First-principles data

Compound & Symmetry & expt. & Method & Remark & Bulk modulus B0 [GPa] \\
\hline
WGeSi & P4/mmm & - & MACE-MPA-0 (machine-learned potential) & - & 215 \\
AlIn2Ga3P6 & Cm & - & GFN1-xTB (tight binding) & - & 71 \\
BiSbS2I2 & Pmc21 & - & PET-MAD-S 1.6+D3(BJ) (machine-learned potential) & - & 21 \\
Cu3TaSeS3 & R3m & - & PET-OMat-S+D3(BJ) (machine-learned potential) & - & 45 \\
zincblende magnesium monoxide & - & MgO (periclase, Fm-3m): bulk modulus 162.2 GPa (adiabatic, ultrasonic) & PET-OMat-S (machine-learned potential) & - & 113 \\
Ce3ZrO8 & Pm-3m & - & DFT-r2SCAN & - & 206 \\
TaTi3Si4 & Pmmm & - & PET-OMAD-S (machine-learned potential) & - & 141 \\
Bi3TeSe2 & P3m1 & - & MACE-MPA-0+D3(BJ) (machine-learned potential) & - & 38 \\
ordered Cd0.5Hg0.5S0.5Te0.5 & Cm & - & DFT-PBEsol & - & 48 \\
In6Se3Te2S & Cm & - & PBE+D3(BJ) & - & 25 \\
ordered Al0.25Ga0.75N & P-43m & - & GFN1-xTB (tight binding) & - & 98 \\
AlGa3PAs2Sb & Cm & - & GFN1-xTB (tight binding) & - & 61 \\
Pb6S3SeTe2 & P2/m & - & PET-OMat-S (machine-learned potential) & - & 46 \\
Zr3WRu2Si3 & Amm2 & - & PET-OMat-S (machine-learned potential) & - & 183 \\
CdZn2SeTe2 & P3m1 & - & PET-MAD-S 1.6 (machine-learned potential) & - & 45 \\
In2GaAl3SbAs5 & Cm & - & PET-OMat-S (machine-learned potential) & - & 55 \\
body-centered cubic elemental barium & - & bulk modulus 9.3 GPa (quoted experiment) & DFT-r2SCAN & - & 9 \\
zinc-blende CdSe & F-43m & CdSe (wurtzite, P63mc): bulk modulus 53.7 GPa & DFT-r2SCAN & - & 51 \\
Na4H3F & Pm-3m & - & PW91 & - & 28 \\
ordered ZnTe0.75Se0.25 & P-43m & - & Stillinger-Weber (force field) & - & 64 \\
TiCrAlC & P-3m1 & - & MACE-MPA-0 (machine-learned potential) & - & 184 \\
CaMn2Se4 & Fd-3m & - & MACE-MPA-0 (machine-learned potential) & not the ground state & 60 \\
Li4Zn4SbP3 & P-43m & - & PET-MAD-S 1.6 (machine-learned potential) & - & 59 \\
CrGaS2Br2 & Pmm2 & - & rev-vdW-DF2 & - & 29 \\
Ta2B & Pbcn & - & PET-OMat-S (machine-learned potential) & - & 207 \\
AgAu & P4/mmm & - & WC & - & 157 \\
Bi4Sb2Te9 & C2/m & - & PET-OMAD-S+D3(BJ) (machine-learned potential) & - & 43 \\
ordered In0.5Al1.5O3 & R3 & - & DFT-PBEsol & - & 214 \\
ordered Cd0.5Zn0.5S0.25Se0.75 & Pm & - & MACE-MPA-0 (machine-learned potential) & - & 49 \\
ZrFe6Si5Ge & P-6m2 & - & MACE-MPA-0 (machine-learned potential) & not the ground state & 164 \\
NbFeCoSi & F-43m & - & MACE-MPA-0 (machine-learned potential) & - & 287 \\
AgCuAl & P3m1 & - & DFT-PBEsol & - & 121 \\